When Cu2GeS3 (Cc) is measured, the band gap is 1.59 eV (exciton photoluminescence). According to r2SCAN0, monoclinic Cu2GeS3 in Cc has a calculated band gap of 2.36 eV.